First-principles data

TlSeCN (P4/nmm, no. 129)
functional: r2SCAN+rVV10
cell volume per atom: 24 Å³/atom

CaCu (P6_3/mmc, no. 194), non-spin-polarized
functional: r²SCAN
cell volume per atom: 27 Å³/atom

LiTi2B2H2 (R-3m, no. 166)
functional: PBEsol
cell volume per atom: 9 Å³/atom

LiGaO2 (I-42d)
functional: r²SCAN
cell volume per atom: 11 Å³/atom
expt.: LiGaO2 (Pna21): volume = 10.75 Å³/atom (diffraction)

K3TlO2 (Iba2, no. 45)
functional: BEEF-vdW
cell volume per atom: 25 Å³/atom

Li4TcRhSi2 (P-4m2, no. 115)
functional: r²SCAN
cell volume per atom: 13 Å³/atom

YPt (Pm-3m, no. 221)
functional: r²SCAN
cell volume per atom: 21 Å³/atom

ScAuBe (P-62m, no. 189)
functional: r²SCAN
cell volume per atom: 16 Å³/atom

Pb(SCN)2 (C2/c, no. 15)
functional: r²SCAN
cell volume per atom: 19 Å³/atom
expt.: volume = 18.62 Å³/atom (diffraction)

KTa2S4 (P2/m, no. 10)
functional: r2SCAN+rVV10
cell volume per atom: 22 Å³/atom

Hf4CuP (P4/mcc, no. 124)
functional: r2SCAN+rVV10
cell volume per atom: 18 Å³/atom

BaAgH3 (Pm-3m, no. 221)
functional: r²SCAN
cell volume per atom: 14 Å³/atom

KGaSnO4 (Pmc2_1, no. 26)
functional: r²SCAN
cell volume per atom: 12 Å³/atom

LaLuO2I2 (P4mm, no. 99)
functional: r2SCAN+D4
cell volume per atom: 25 Å³/atom

LuRh (Pm-3m, no. 221)
functional: r2SCAN+rVV10
cell volume per atom: 18 Å³/atom
expt.: volume = 18.53 Å³/atom (diffraction)

NaLaTi2O6 (R3, no. 146)
functional: rev-vdW-DF2
cell volume per atom: 12 Å³/atom

Nb2SeS3 (P-3m1, no. 164)
functional: r²SCAN
cell volume per atom: 21 Å³/atom

AlO(OH) (Pmn2_1, no. 31)
functional: HSE06
cell volume per atom: 7 Å³/atom
expt.: volume = 7.05 Å³/atom (diffraction)

Li3CrO3F (P2/m, no. 10)
functional: r2SCAN+U
cell volume per atom: 8 Å³/atom

LiMgPO4 (Pna21)
functional: r2SCAN+rVV10
cell volume per atom: 12 Å³/atom
expt.: LiMgPO4 (Pnma): volume = 10.05 Å³/atom (diffraction)

YBeCl (P-3m1, no. 164)
functional: r2SCAN+rVV10
cell volume per atom: 21 Å³/atom

low-cristobalite AlPO4 (C2221)
functional: r²SCAN
cell volume per atom: 15 Å³/atom
expt.: AlPO4 (P3121): volume = 12.86 Å³/atom (diffraction)

Li2MnF4 (I4/mmm, no. 139)
functional: r2SCAN+U
cell volume per atom: 11 Å³/atom

CsGa2I7 (C2, no. 5)
functional: r2SCAN+rVV10
cell volume per atom: 42 Å³/atom

SrThN2 (I4_1/amd, no. 141)
functional: r2SCAN+rVV10
cell volume per atom: 18 Å³/atom

RbOCN (Cmc21)
functional: r²SCAN
cell volume per atom: 19 Å³/atom

Zr2ONCl2 (R3m, no. 160)
functional: rev-vdW-DF2
cell volume per atom: 17 Å³/atom

ZnSnS2 (Pnma, no. 62)
functional: r²SCAN
cell volume per atom: 23 Å³/atom

La2CBr2 (R-3m, no. 166)
functional: rev-vdW-DF2
cell volume per atom: 28 Å³/atom

Li2Mg2In (R-3m, no. 166)
functional: r²SCAN
cell volume per atom: 20 Å³/atom

LaOBr (P4/nmm, no. 129)
functional: r2SCAN+D4
cell volume per atom: 21 Å³/atom
expt.: volume = 21.07 Å³/atom (diffraction)

Li2BC (P-6m2, no. 187)
functional: r²SCAN
cell volume per atom: 10 Å³/atom